Calculated properties

rhombohedral nickelous oxide (space group #166) / DFT (PBEsol) / volume 8.7 Å³/atom; vs experiment: NiO (Fm-3m): volume = 9.11 Å³/atom (diffraction)
orthorhombic silicon(IV) oxide (space group #70) / DFT (PBEsol) / volume 13.9 Å³/atom; vs experiment: SiO2 (P3221): volume = 12.58 Å³/atom (298 K, diffraction)
monoclinic Ca2FeMoO6 (space group #14), -1.5% biaxial strain in the (010) plane / DFT (PBEsol) (remark: doubtful) / volume 10.5 Å³/atom; vs experiment: unstrained Ca2FeMoO6 (P21/c): volume = 11.52 Å³/atom (diffraction)
monoclinic MnNi3O4 (space group #10), -1% biaxial strain in the (001) plane / rigid-ion Morse (force field) / volume 9.5 Å³/atom
rhombohedral ScIn3O6 (space group #146), -3% uniaxial strain along [0001] / MACE-MPA-0 (machine-learned potential) / volume 12.7 Å³/atom
rhombohedral Cd4HgSSe4 (space group #160) / DFT (PBE) / volume 28.7 Å³/atom
tetragonal BaPb2Sn3O9 (space group #123), +4.5% uniaxial strain along [110] / DFT (PBEsol) / volume 14.0 Å³/atom
rhombohedral manganese(II) metasilicate (space group #161), at 2.5 GPa / rigid-ion Morse (force field) / volume 9.1 Å³/atom; vs experiment: MnSiO3 (P-1) at ambient pressure: volume = 11.50 Å³/atom (diffraction)
orthorhombic InB7N8 (space group #35), at 2 GPa / rev-vdW-DF2 / volume 9.4 Å³/atom
TiMo2 (space group I4/mmm) / PET-OMAD-S (machine-learned potential) / volume 15.3 Å³/atom
CrCl2 (space group Pnn2) / SevenNet-0 (machine-learned potential) / volume 24.8 Å³/atom; vs experiment: CrCl2 (Pnnm): volume = 22.88 Å³/atom (diffraction)
monoclinic TiMo (space group #12), +1.5% uniaxial strain along [001] / DFT-LDA / volume 15.2 Å³/atom
monoclinic InGaAl2Se6 (space group #8) / DFT-LDA / volume 26.6 Å³/atom
trigonal PbGe2SiO8 (space group #156) / DFT (PBEsol) / volume 22.4 Å³/atom
orthorhombic Re3Co5 (space group #25) / MACE-MPA-0 (machine-learned potential) / volume 12.5 Å³/atom
hexagonal scandium(III) nitride (space group #194), at 10 GPa / DFT (PBEsol) / volume 12.5 Å³/atom; vs experiment: ScN (Fm-3m) at ambient pressure: volume = 10.94 Å³/atom (diffraction)
rhombohedral Ba2BiTaO6 (space group #148), +2.4% biaxial strain in the (10-10) plane / DFT (PBEsol) (remark: doubtful: the cells may differ in a second way, such as a distortion that only some of them made, so their differences needn't come from the stated change) / volume 16.0 Å³/atom
rutile TiO2 (space group P42/mnm), +3% uniaxial strain along [001] / DFT (PBEsol) / volume 10.4 Å³/atom; vs experiment: unstrained TiO2 (P42/mnm): volume = 10.38 Å³/atom (diffraction)
orthorhombic Li2FeO3 (space group #36) / DFT (PBEsol) / volume 10.6 Å³/atom
1T-hafnium(IV) sulfide, -1% biaxial strain in the (0001) plane / PBE+D3(BJ) / volume 21.2 Å³/atom
trigonal Sn7Ge2Si7 (space group #156) / PET-MAD-S 1.6 (machine-learned potential) / volume 26.6 Å³/atom
trigonal K3NaCr2O8 / DFT (PBEsol) / volume 15.4 Å³/atom; vs experiment: volume = 15.97 Å³/atom (diffraction)
rhombohedral Be3ZnS2Te2 (space group #160) / DFT (PBE) / volume 20.0 Å³/atom
Co2Al13Cd (space group Amm2) / DFT (PBE) / volume 16.6 Å³/atom